Computed values

Al2NP (R3m), -1.5% biaxial strain in the (0001) plane
functional: GGA-PBE
out-of-plane strain normal to (0001): 0.779 %

MgZnGaAl$_3$O$_8$ (R3m)
functional: HSE06@PBE
computed lowest direct band-gap energy E$_{dir}$: 5.807 eV

HfSnGe$_2$O$_8$ (Cmm2), +1.5% biaxial strain in the (001) plane
functional: GGA-PBEsol
mean atomic volume: 11.1 Å^3/atom

tetragonal rutile SnO$_2$, +0.8% biaxial strain in the (001) plane
functional: DFT-LDA
strain energy: 1.446 meV/atom
average in-plane normal stress (+ tensile, − compressive): 2.446 GPa

CuNbO$_3$ (R-3c), -3.6% uniaxial strain along [1-100]
functional: DFT-LDA
remark: doubtful: the gap is so narrow that the bands may be inverted
m$_h$* (harmonic average over directions): 1.626 m0

CoHf$_2$ (Fm-3m)
functional: SevenNet-0 (machine-learned potential)
remark: without LO-TO splitting
highest-frequency Γ mode without LO–TO splitting: 107 cm-1

BaCaZr$_2$O$_6$ (P4/mmm), on the lattice of BaSrZr2O6
functional: GGA-PBEsol
average electron effective mass: 0.50 m0

Sr$_2$HfZrO$_6$ (Pmna)
functional: GGA-PBE
remark: doubtful
m$_h$* (harmonic average over directions): 2.250 m0

Sn$_2$S$_3$Se (Imm2), -0.75% biaxial strain in the (001) plane
functional: PET-OMat-S (machine-learned potential)
strain energy: 0.569 meV/atom
average in-plane normal stress (+ tensile, − compressive): -0.491 GPa

Nb2TiO6 (P-3m1)
functional: SevenNet-0 (machine-learned potential)
mean atomic volume: 10.2 Å^3/atom

LaIn3 (Pm-3m)
functional: GGA-PBEsol
crystal density: 7.710 g/cm³
average nearest-neighbour interatomic distance: 3.326 Å
a-axis lattice constant: 4.704 Å
mean distance between the lanthanum site and the 12 closest atoms: 3.326 Å
measured: a = 4.732 Å

Al$_4$Te$_2$SeS (P31m)
functional: PET-MAD-S 1.6+D3(BJ) (machine-learned potential)
bulk modulus: 24 GPa

Ge2SSe (R-3m)
functional: PW91
mean atomic volume: 22.1 Å^3/atom

1T-PtSe$_2$ (P-3m1)
functional: rev-vdW-DF2
lowest ω$_{opt}$(Γ) (< 0 if imaginary): 161.7 cm-1

MnTe (P6$_3$/mmc)
functional: GGA-PBE
remark: doubtful
density of states within about 0.2 eV of the Fermi energy: 0.317 states/eV per atom

Sc$_2$GaN$_3$ (Immm)
functional: rVV10
remark: doubtful: it includes the strain energy of another functional's geometry
formation energy from the elements: -1.32 eV/atom